Ba2HoInS5 [Cmc21, No. 36]; r2SCAN+rVV10; volume: 26.4 Å³/atom
AcBiAs2 [Pm, No. 6]; r2SCAN+rVV10; volume: 31.5 Å³/atom
K2Na3P3O10 [C2/c, No. 15]; DFT-r2SCAN; volume: 14.1 Å³/atom; vs observed: volume 14.35 Å³/atom (296 K, diffraction)
NaAcS2 [I41/amd, No. 141]; r2SCAN+rVV10; volume: 27.2 Å³/atom
Na2MgP2O7 [R32]; DFT-r2SCAN; volume: 13.3 Å³/atom
Na3NdEr2S6 [C2/m, No. 12]; DFT-r2SCAN; volume: 22.9 Å³/atom
ScVAu4 [P4/mmm, No. 123]; DFT-r2SCAN; volume: 17.5 Å³/atom
TlMn2O4 [C2/c, No. 15]; r2SCAN+U; volume: 12.7 Å³/atom
Sr3Pt2Bi3 [Cmcm]; r2SCAN+rVV10; volume: 28.2 Å³/atom
Yb2Cl3 [C2/m, No. 12]; r2SCAN+rVV10; volume: 27.4 Å³/atom
LaSc3Au2 [Pmc21]; DFT-r2SCAN; volume: 23.6 Å³/atom
Fe3(BO3)F3 [P63/m, No. 176]; r2SCAN+U; volume: 11.4 Å³/atom